| Compound | Symmetry | Theory | Mean atomic volume [Å3/atom] | experiment |
|---|---|---|---|---|
| tetragonal NaAuF4 | P4/mmm | SevenNet-0 (machine-learned potential) | 20 | NaAuF4 (I4/mcm): volume 13.90 Å³/atom (diffraction) |
| orthorhombic In2STe2 | Imm2 | TPSS | 35 | - |